DFT results

VNbO4 in P21/m, [001]–[100] shear strain: +4.5%
functional: AM05
density of states within about 0.4 eV of the Fermi level: 0.352 states/eV per atom
spin polarisation near the Fermi level: 65.57 %
largest spin moment on one atom: 1.510 μB

pyrite PtN2, -0.8% (001) biaxial strain
functional: HISS
calculated smallest direct gap: 3.652 eV

Sb4Ta2O11 in P-1
functional: mBJ
calculated smallest direct gap: 3.516 eV

TaCu3Al in Cmcm
functional: DFT-PBEsol
elastic Debye temperature: 340.1 K

Ag4CuAuNb2Te8 in I-4m2
functional: PET-OMat-S (machine-learned potential)
shear modulus (Hill average): 10.45 GPa
Young's modulus (Hill average): 26.81 GPa
elastic constant C11: 29.85 GPa
elastic constant C12: 16.14 GPa
elastic constant C13: 11.96 GPa
elastic constant C33: 47.16 GPa

CoNi3 in I4/mmm, on the lattice of PtNi3
functional: DFT-PBEsol
bulk modulus: 127 GPa

anti-Ruddlesden–Popper Ca4Bi2O, +4.5% (100) biaxial strain
functional: DFT-PBEsol
hole mass (harmonic mean over directions): 0.157 m_e
energy relative to the unstrained cell: 29.75 meV/atom
mean in-plane stress, positive in tension: 3.886 GPa

AlPS2Se2 in P1
functional: DD-r²SCANH
calculated smallest direct gap: 3.450 eV

Ti2MnPt2CuSn2 in P-4m2
functional: DFT-PBEsol
volume: 15.5 Å³/atom

LaRu3B2 in P6/mmm
functional: DFT-PBEsol
formation energy: -0.41 eV/atom

K2TiFCl4 in P4/mmm
functional: DFT-PBEsol
net magnetic moment: 0.12 μB/atom

LiO3 in Imm2, +3.6% shear strain between [010] and [100]
functional: DFT-PBEsol
calculated band gap: 0.00 eV

PuRu3B2 in P6/mmm
functional: AM05
volume: 12.6 Å³/atom

NpNi2Ge2 in P4/mmm, uniaxial [001] strain of +0.5%
functional: DFT-r2SCAN
volume: 16.2 Å³/atom

C8H32N4O16P4 in I-4, pressure: 2 GPa
functional: HSE06+D3(BJ)
volume: 8.0 Å³/atom

cassiterite (SnO2)
functional: GW (G₀W₀@PBEsol)
calculated band gap: 2.43 eV
experimental value: band gap 3.6 eV (n-type)

TaWMo4RhIr in Pmm2
functional: DFT-HSE06
formation energy: -0.09 eV/atom

ThCr2Si2-type SmCo2P2, uniaxial strain ∥ [001]: +1.6%, transverse dimensions constant
functional: DFT-PBEsol
mean distance to the nearest neighbour: 2.372 Å
shortest distance from Sm to its first shell of neighbours: 2.988 Å
longest distance from Sm to its first shell of neighbours: 3.097 Å

MgZn2S3 in I-4m2
functional: DFT-PBEsol
formation energy: -1.00 eV/atom

TiSn2O6 in P-31c
functional: DFT-PBEsol
formation energy: -2.08 eV/atom

Na4GaBr5 in C2/m
functional: PET-OMat-S (machine-learned potential)
lowest optical phonon at the zone centre (negative if imaginary): 45.94 cm⁻¹

Ru6Cd5P in Immm, on the lattice of Ru6In5P
functional: DFT-PBEsol
calculated band gap: 0.00 eV

MnTcF6 in Fm-3m, spins alternating (001) planes
functional: WC
net magnetic moment: 0.00 μB/atom

Cu3AuAg2Zn8 in Pm, pressure: 5 GPa
functional: OFR2
remark: doubtful: the cells may differ in a second way, such as a distortion that only some of them made, so their differences needn't come from the stated change
density of states within about 0.4 eV of the Fermi level: 0.271 states/eV per atom

MgCdPbHgSe4 in I-4, pressure: 6 GPa
functional: DFT-HSE06
change in volume: -10.11 %

VIr3Ga2 in P4/mmm, at 5 GPa
functional: DFT-HSE06
elastic constant C44: 137.0 GPa
Poisson's ratio (Hill average): 0.325
longitudinal speed of sound in a polycrystal: 5.341 km/s
transverse speed of sound in a polycrystal: 2.722 km/s
elastic Debye temperature: 382.0 K

Mn3N2 in I4/mmm, uniaxial [001] strain of +3%
functional: DFT (LDA)
remark: not the ground state
density of states within about 0.2 eV of the Fermi level: 0.739 states/eV per atom
spin polarisation near the Fermi level: -29.83 %
largest spin moment on one atom: 2.785 μB
experimental value: unstrained Mn3N2 (I4/mmm): ordered moment 3.4 μB (for Mn, 11 K, neutron powder diffraction)

K2Zn3Cd5P2As4 in Fmm2
functional: DFT-HSE06
volume: 24.5 Å³/atom

BaSrScRuO6 in F-43m
functional: DFT-HSE06
remark: not the ground state
lowest optical phonon at the zone centre (negative if imaginary): -33.31 cm⁻¹

CaAu2GeS2Se2 in P21212
functional: DFT-PBEsol
hole mass (harmonic mean over directions): 0.475 m_e

ordered Sr0.5Ca0.5AuF4 in I422
functional: SevenNet-0 (machine-learned potential)
formation energy: -2.38 eV/atom

WSi7C8 in P3m1
functional: PET-OMat-S (machine-learned potential)
elastic constant C44: 108.6 GPa
Poisson's ratio (Hill average): 0.226
longitudinal speed of sound in a polycrystal: 9.353 km/s
transverse speed of sound in a polycrystal: 5.564 km/s
elastic Debye temperature: 830.0 K